DFT results

Ba2Sr3Sb4 (P21/c)
functional: hybrid DFT (HSE06)
theoretical bandgap: 0.78 eV

C10H22N2O4Zn (C2/c)
functional: r2SCAN+rVV10
theoretical bandgap: 5.43 eV

C12H14N4O6Zn (P-1)
functional: hybrid DFT (HSE06)
theoretical bandgap: 3.98 eV

silver(II) fluoride (Cmce)
functional: DFT (r2SCAN)
theoretical bandgap: 0.80 eV
experiment: AgF2 (alpha-AgF2, Pbca): band gap 2.2 eV (ceramic, spectroscopic ellipsometry)

pyrochlore lanthanum dititanate
functional: hybrid DFT (HSE06)
theoretical bandgap: 4.43 eV
experiment: La2Ti2O7 (monoclinic perovskite, P21): band gap 3.8 eV

PuLiKBr5 (C2/c)
functional: hybrid DFT (HSE06)
theoretical bandgap: 3.32 eV

La2GaAlO6 (C2/m)
functional: GW (G₀W₀@r2SCAN)
theoretical bandgap: 5.96 eV

Mo2MgCuBa2F14 (C2/c)
functional: r2SCAN+U
theoretical bandgap: 1.34 eV

Li4Pm3TmTe8 (R-3m)
functional: hybrid DFT (HSE06)
remark: 4f levels left out
theoretical bandgap: 1.38 eV

K2Cd(SeO4)2·2H2O (P-1)
functional: hybrid DFT (HSE06)
theoretical bandgap: 5.22 eV

MnAg2SrBr8 (P2/m)
functional: r2SCAN+U+rVV10
theoretical bandgap: 0.00 eV

C16H10Cu3N7S3 (P1)
functional: hybrid DFT (HSE06)
theoretical bandgap: 2.42 eV

GaPd2Te3 (P-3m1)
functional: hybrid DFT (HSE06)
theoretical bandgap: 0.00 eV

K3Rb4O2I3 (Immm)
functional: r2SCAN+rVV10
theoretical bandgap: 1.26 eV

Ca3MgGa (Pm-3m)
functional: DFT (r2SCAN)
theoretical bandgap: 0.00 eV

CuLaC (C2/m)
functional: DFT (r2SCAN)
theoretical bandgap: 0.00 eV